crystal & space group & system & functional & calculated band gap [eV] & measured \\
\hline
KSrTiBiO6 & F-43m & - & revPBE & 0.70 & - \\
InGaO$_{3}$ & #62 & - & HSE06 & 3.03 & InGaO3 (β-Ga2O3 type, C2/m): band gap 3.3 eV (approximate) \\
SnSiO$_{4}$ & #30 & - & AM05 & 2.06 & - \\
SiO2 & P6222 & +1% uniaxial strain along [0001], other dimensions held & PBE+D3(BJ) & 5.68 & unstrained SiO2 (quartz, P3121): band gap 9.0 eV (approximate) \\
β-brass (CuZn) & #221 & - & PBE & 0.00 & band gap 0 eV (metallic, no gap) \\
delta-MgB$_{2}$H$_{8}$ & - & +1% (100) biaxial strain & LDA & 5.30 & - \\
TiSiO$_{4}$ & #113 & fixed GeSiO$_{4}$ cell & r²SCAN+D3(BJ)-ATM & 2.15 & - \\
BaSrHf2O6 & Amm2 & biaxially strained by +2% in the (001) plane & LDA & 3.34 & - \\
Sr2ZrSnO6 & P4/mmm & at 6 GPa & PBE0@PBE & 6.62 & - \\
BaF$_{2}$ & #225 & fixed SrF$_{2}$ cell & HSE06 & 9.46 & unstrained BaF2 (phase not stated): band gap 10.75 eV (4.2 K, direct, from n = 1, 2 exciton series extrapolation, exciton series in ε2) \\
InGa$_{5}$As$_{6}$ & #156 & -3% uniaxial deformation along [0001], cell otherwise fixed & PBEsol0 & 1.53 & - \\
V$_{2}$Te$_{3}$ & #148 & fixed Cr$_{2}$Te$_{3}$ cell & HSE06 & 0.00 & - \\
Sb$_{2}$Se$_{3}$ & - & two-dimensional structure & HSE06@PBE & 0.99 & - \\
CoSO$_{4}$ & #63 & -2.4% (100) biaxial strain & PBE & 0.23 & - \\
YScO$_{3}$ & #194 & fixed YTiO$_{3}$ cell & PBE & 3.34 & YScO3 (amorphous): band gap 6.0 eV (film) \\
InGaSeTe & #187 & - & PBE & 0.00 & - \\
Ni$_{3}$Cd$_{3}$S$_{4}$ & #6 & - & PBE & 0.00 & - \\
CdZn3S4 & P3m1 & +1% biaxial strain in the (0001) plane & PW91 & 1.62 & Cd0.25Zn0.75S (alloy, P63mc): band gap 3.2 eV (film, optical absorption) \\
Si2CO6 & C222 & - & HSE06@PBE & 7.90 & - \\
monoclinic HfO$_{2}$ & - & - & LDA (VWN) & 3.80 & band gap 6.0 eV (monoclinic, approximate) \\
B2 TiFe & - & +3.6% (001) biaxial strain, out-of-plane dimension fixed & LDA & 0.00 & unstrained TiFe (CsCl type, Pm-3m): band gap 0 eV (a metal, no gap) \\
HfGe$_{2}$SiO$_{8}$ & #6 & +0.8% (001) biaxial strain & LDA & 1.74 & - \\
KCdLuH6 & P3m1 & on the lattice of KMgLuH6 & PBEsol & 0.57 & - \\
VFe2Al & Fm-3m & +2% biaxial strain in the (110) plane & LDA & 0.00 & - \\